| Compound | Symmetry | System | Theory | Result | measured |
|---|---|---|---|---|---|
| Sb2Se2Te | R-3m | Ge_Sb, (0001) biaxial strain ε_∥ = +3% (ordered-cell indexing), 1 of 14 sublattice sites | PBE+D3(BJ) | cell parameter a 4.232 Å; cell parameter along the c axis 27.78 Å; average of the 6 shortest interatomic distances from the doping site 2.993 Å; per-atom volume change ΔV/V_0 -0.665 % | - |
| Fe3CoPdNi | Amm2 | - | PBE | cell parameter a 3.601 Å; unit-cell parameter b 3.723 Å; cell parameter along the c axis 10.93 Å | - |
| CoCu | P-6m2 | - | PBEsol | cell parameter a 2.453 Å; cell parameter along the c axis 4.169 Å; crystallographic density D_x 9.361 g/cc; average nearest-neighbor distance 2.453 Å; shortest interatomic contact 2.453 Å | - |
| antifluorite dipotassium hexachloroplatinate | Fm-3m | - | PBEsol | cell parameter a 9.712 Å | a = 9.755 Å (298 K, X-ray powder diffraction) |
| GeHfO4 | P6_3mc | - | r²SCAN | cell parameter a 5.982 Å; cell parameter along the c axis 9.750 Å | - |
| Sr2OsH6 | Fm-3m | - | PBEsol | cell parameter a 7.545 Å; crystallographic density D_x 5.745 g/cc; average nearest-neighbor distance 1.936 Å; mean bond length at the Sr site for 12-fold coordination 2.672 Å | - |
| LuSi2TaO8 | I-4 | - | PBE | cell parameter a 4.743 Å; cell parameter along the c axis 10.60 Å | - |
| hcp Ir | P63/mmc | - | PBEsol | cell parameter a 2.722 Å; cell parameter along the c axis 4.412 Å | - |
| WMo2 | Fmmm | - | r²SCAN | cell parameter a 3.161 Å; unit-cell parameter b 4.475 Å; cell parameter along the c axis 13.40 Å; crystallographic density D_x 13.17 g/cc; average nearest-neighbor distance 2.735 Å; shortest interatomic contact 2.733 Å | - |
| Zr3Ga2 | P4/mbm | - | PBEsol | cell parameter a 7.288 Å; cell parameter along the c axis 3.648 Å; crystallographic density D_x 7.081 g/cc; average nearest-neighbor distance 2.697 Å; shortest interatomic contact 2.546 Å | a = 7.349, c = 3.692 Å (U3Si2 type) |
| Cs2Na2TeS | P4mm | Sb_S, substitution level 1/4 | PBE | cell parameter a 5.205 Å; cell parameter along the c axis 8.381 Å; average of the 4 shortest interatomic distances from the doping site 3.229 Å; per-atom volume change ΔV/V_0 4.627 % | - |
| Hf4CN | Cmmm | - | PBEsol | cell parameter a 7.521 Å; unit-cell parameter b 7.538 Å; cell parameter along the c axis 3.273 Å; crystallographic density D_x 13.24 g/cc; average nearest-neighbor distance 2.231 Å; shortest interatomic contact 2.226 Å | - |
| titanium(IV) oxide | Pnma | - | LDA | cell parameter a 5.859 Å; unit-cell parameter b 3.680 Å; cell parameter along the c axis 8.974 Å; crystallographic density D_x 2.742 g/cc; average nearest-neighbor distance 1.810 Å; shortest interatomic contact 1.758 Å | TiO2 (rutile, P42/mnm): density = 4.24 g/cm³ |
| rock-salt scandium monosulphide | - | - | PBEsol | cell parameter a 5.153 Å; crystallographic density D_x 3.740 g/cc; average nearest-neighbor distance 2.576 Å; shortest interatomic contact 2.576 Å | a = 5.165 Å (NaCl type), density = 3.66 g/cm³ (x-ray) |
| Co3PdGeSi3 | R3 | Zn_Ge, substitution level 1/4 | PBEsol | cell parameter a 6.360 Å; cell parameter along the c axis 7.990 Å; average of the 13 shortest interatomic distances from the doping site 2.625 Å; per-atom volume change ΔV/V_0 -0.335 % | - |
| TiN | I4/mmm | - | PBE | cell parameter a 3.004 Å; cell parameter along the c axis 4.251 Å; crystallographic density D_x 5.356 g/cc; average nearest-neighbor distance 2.124 Å; mean bond length at the Ti site for 6-fold coordination 2.125 Å | TiN (osbornite (halite group), Fm-3m): density = 5.25 g/cm³ |
| MgSnAs2 | R3m | C_As (next to 3 Mg and 1 Sn), substitution level 1/14 | PBEsol | cell parameter a 4.202 Å; cell parameter along the c axis 20.70 Å; average of the 4 shortest interatomic distances from the doping site 2.085 Å; per-atom volume change ΔV/V_0 -4.167 % | - |
| ordered Ge0.5Si0.5O2 | C222_1 | - | PBE | cell parameter a 7.164 Å; unit-cell parameter b 7.171 Å; cell parameter along the c axis 7.111 Å; crystallographic density D_x 2.995 g/cc; average nearest-neighbor distance 1.667 Å; shortest interatomic contact 1.645 Å | - |
| ordered WS0.75Se1.25 | P3m1 | Mo_W (site 4 of 4), substitution level 1/12 | PBE+D3(BJ) | cell parameter a 3.229 Å; cell parameter along the c axis 25.03 Å; average of the 6 shortest interatomic distances from the doping site 2.520 Å; per-atom volume change ΔV/V_0 -0.050 % | - |
| TlI | Fm-3m | - | PBE | cell parameter a 7.126 Å; crystallographic density D_x 6.081 g/cc; average nearest-neighbor distance 3.563 Å; shortest interatomic contact 3.563 Å | TlI (Cmcm): density = 7.09 g/cm³ (288 to 298 K) |
| 2H-gallium monoarsenide | - | - | PBE | cell parameter a 4.066 Å; cell parameter along the c axis 6.699 Å; crystallographic density D_x 5.008 g/cc; average nearest-neighbor distance 2.494 Å; shortest interatomic contact 2.494 Å | a = 3.989, c = 6.564 Å (powder); GaAs (cubic, F-43m): density = 5307 kg/m³ (single crystal) |
| InAl2Sb3 | P1 | - | r²SCAN | cell parameter a 4.454 Å; unit-cell parameter b 7.723 Å; cell parameter along the c axis 11.78 Å | - |
| Sn2Ge2SSe3 | R3m | - | PBE | cell parameter a 4.073 Å; cell parameter along the c axis 41.89 Å | - |
| Fe2CoNi | P4/mmm | - | PBE | cell parameter a 2.908 Å; cell parameter along the c axis 5.440 Å; crystallographic density D_x 8.279 g/cc; average nearest-neighbor distance 2.463 Å; shortest interatomic contact 2.462 Å | - |
| WMoIn2As2 | C2/m | - | PBEsol | cell parameter a 9.858 Å; unit-cell parameter b 3.332 Å; cell parameter along the c axis 6.770 Å; crystallographic density D_x 10.45 g/cc; average nearest-neighbor distance 2.715 Å; β angle of the conventional unit cell 109.5 ° | - |
| BiSb3Se2Te4 | R3m | Sn substituting for Sb (site 1 of 3), 16.7% Sn | PBE+D3(BJ) | cell parameter a 4.200 Å; cell parameter along the c axis 58.87 Å; average of the 6 shortest interatomic distances from the doping site 3.054 Å; per-atom volume change ΔV/V_0 -0.462 % | - |
| Bi2Sb2Se3Te3 | C2/m | - | PBE+D3(BJ) | cell parameter a 19.54 Å; unit-cell parameter b 4.216 Å; cell parameter along the c axis 7.305 Å; crystallographic density D_x 7.126 g/cc; average nearest-neighbor distance 2.904 Å; β angle of the conventional unit cell 97.04 ° | - |
| NbMoN2 | P-6m2 | - | PBEsol | cell parameter a 2.892 Å; cell parameter along the c axis 5.671 Å; crystallographic density D_x 8.768 g/cc; average nearest-neighbor distance 2.182 Å; shortest interatomic contact 2.173 Å | - |
| K2MnTe2 | C2/c | - | PBE | cell parameter a 10.26 Å; unit-cell parameter b 14.30 Å; cell parameter along the c axis 7.002 Å | - |
| TiNbCN | P3m1 | B substituting for C, 25% B | PBEsol | cell parameter a 2.981 Å; cell parameter along the c axis 5.544 Å; average of the 6 shortest interatomic distances from the doping site 2.233 Å; per-atom volume change ΔV/V_0 1.615 % | - |
| Nb2Si3C5 | Imm2 | B_C (site 3 of 3), 20% B substitution | r²SCAN | cell parameter a 3.179 Å; unit-cell parameter b 16.73 Å; cell parameter along the c axis 4.613 Å; average of the 4 shortest interatomic distances from the doping site 2.105 Å; per-atom volume change ΔV/V_0 3.231 % | - |
| ZrSn2PtSe8 | P2/m | - | r²SCAN+D3(BJ) | cell parameter a 6.182 Å; unit-cell parameter b 7.481 Å; cell parameter along the c axis 6.595 Å; crystallographic density D_x 6.291 g/cc; average nearest-neighbor distance 2.600 Å; β angle of the conventional unit cell 90.54 ° | - |